First-principles data

Q: What does HSE12s give for triclinic S2 Se2 Sn1 Ta1 (P-1, #2)?
A: The computed E<sub>g</sub> is 0.0 eV.

Q: What does r2SCAN meta-GGA give for a (001)-oriented slab of nickel monosilicide (NiSi) (≈8 Å thick, Ni → Pd substitution at the outermost Ni sites)?
A: The computed E<sub>g</sub> is 0.0 eV.

Task: estimate the DFT (PBEsol) result for a (110)-oriented tetragonal Ga1 Mo1 Ta2 surface (P4/mmm, #123) (4.7 Å thick film).
Answer: computed E<sub>g</sub> 0.0 eV

Task: estimate the vdW-DF3-opt1 result for the (110) surface of Sr3CaZn2 (P4/mmm) (8.2 Å film).
Answer: computed E<sub>g</sub> 0.0 eV

Task: estimate the DFT (PBEsol) result for the (10-11) surface of Ni6Ga8Al (R-3) (11.1 Å film).
Answer: computed E<sub>g</sub> 0.0 eV

Task: estimate the r2SCAN meta-GGA result for a (010)-oriented orthorhombic Ca1 Ga1 Ir2 Y1 surface (Imm2, #44) (8.6 Å thick film).
Answer: computed E<sub>g</sub> 0.0 eV

Task: estimate the HSE12 result for a (11-20)-oriented rhombohedral K4 Sb2 Zn1 surface (R-3m, #166) (5.9 Å thick film).
Answer: computed E<sub>g</sub> 1.4 eV

Task: estimate the HSE06 hybrid DFT result for the (110) surface of CsCl-type CaPd (Pm-3m) (9.8 Å film).
Answer: computed E<sub>g</sub> 0.0 eV

When Rh (Fm-3m) is measured, the band gap is 0 eV (a metal, no gap).
Task: estimate the HSE06 hybrid DFT result for rhombohedral metallic rhodium (Rh) (R-3m, #166).
Answer: computed E<sub>g</sub> 0.0 eV

Q: What does DFT-LDA give for a 2D form of trigonal Ag1 In1 P2 Se6 (P-31c, #163) (1 layer thick)?
A: The computed E<sub>g</sub> is 0.8 eV.

As measured, LiGaO2 (orthorhombic, Pna21) has a band gap of 5.6 eV.
Q: What does DD-RSH-CAM give for rhombohedral lithium gallium oxide (LiGaO<sub>2</sub>) (R3m, #160)?
A: The computed E<sub>g</sub> is 4.3 eV.

Q: What does optPBE-vdW give for a (100)-oriented slab of Al1 Ca1 Cu1 (ca. 14 Å thick, in the ordered crystal's own setting)?
A: The computed E<sub>g</sub> is 0.0 eV.

Task: estimate the HSE06 hybrid DFT result for tetragonal Ru1 Si2 Ti2 (P4/mbm, #127).
Answer: computed E<sub>g</sub> 0.0 eV

Task: estimate the SOGGA result for a (11-20)-oriented trigonal Nb1 Ta1 W4 surface (P-3m1, #164) (9.0 Å thick film).
Answer: computed E<sub>g</sub> 0.0 eV

Q: What does r2SCAN meta-GGA give for a (110)-oriented thortveitite-type cobalt(II) pyrophosphate surface (10.0 Å thick film) (remark: doubtful: two programs disagree under PBEsol)?
A: The computed E<sub>g</sub> is 1.5 eV.

Q: What does vdW-DF-cx give for a (110)-oriented tetragonal Ag3 Al3 Cu1 surface (I4mm, #107) (10.5 Å thick film)?
A: The computed E<sub>g</sub> is 0.0 eV.

Task: estimate the HSE12s result for a (11-20)-oriented rhombohedral Cd1 Hg4 Se2 Te3 surface (R3m, #160) (6.8 Å thick film).
Answer: computed E<sub>g</sub> 1.5 eV

Task: estimate the PBEsol+DMFT result for a (010)-oriented monoclinic C4 Cr1 Hf1 Ti2 surface (C2/m, #12) (4.6 Å thick film).
Answer: computed E<sub>g</sub> 0.0 eV

Task: estimate the HSE06+D3 result for a 2D form of monoclinic S3 Se2 Sn3 Te1 (Cm, #8) (2-layer-thick film).
Answer: computed E<sub>g</sub> 0.4 eV

Q: What does HISS give for the (100) surface of stannite CuZn2InS4 (I-42m) (13.6 Å film)?
A: The computed E<sub>g</sub> is 2.8 eV.

Q: What does WC give for the (100) surface of V3Mo (Immm) (9.0 Å film)?
A: The computed E<sub>g</sub> is 0.0 eV.

Task: estimate the HISS+SOC result for orthorhombic Cd1 Hg2 S3 (Cmc2<sub>1</sub>, #36).
Answer: computed E<sub>g</sub> 1.4 eV

Q: What does evGW0@r²SCAN give for β-barium fluorozirconate?
A: The computed E<sub>g</sub> is 11.1 eV.

Task: estimate the HISS result for tetragonal Ag7 Cu3 (P4/mmm, #123).
Answer: computed E<sub>g</sub> 0.0 eV

Task: estimate the HSE06 hybrid DFT result for ZrGeO4 (I41/a).
Answer: computed E<sub>g</sub> 5.8 eV

Q: What does HSE06 hybrid DFT give for a (001)-oriented orthorhombic Mo6 Nb5 Ta1 surface (Immm, #71) (6.8 Å thick film)?
A: The computed E<sub>g</sub> is 0.0 eV.

Task: estimate the r2SCAN meta-GGA result for a (11-20)-oriented trigonal Al1 As2 In2 N1 surface (P3m1, #156) (5.9 Å thick film).
Answer: computed E<sub>g</sub> 0.7 eV

Task: estimate the HISS result for a (110)-oriented slab of Ag1 Au1 Sc1 (≈7 Å thick, Ag → Cu substitution at the outermost Ag sites).
Answer: computed E<sub>g</sub> 0.0 eV

Q: What does HSE06+D3 give for BSe (R3m)?
A: The computed E<sub>g</sub> is 2.8 eV.

Q: What does PBEsol+DMFT give for a (0001) film of Mn2Ga2Sn (about 15 Å thick (on the ordered crystal's own axes), with Al for the outermost Ga)?
A: The computed E<sub>g</sub> is 0.0 eV.

Q: What does HSE06 hybrid DFT give for a (100)-oriented tetragonal Co2 Si2 W1 surface (I4/mmm, #139) (3.5 Å thick film)?
A: The computed E<sub>g</sub> is 0.0 eV.

Q: What does HSE06 hybrid DFT give for the (100) surface of Y4AsTe3 (I4/mmm) (6.0 Å film)?
A: The computed E<sub>g</sub> is 0.0 eV.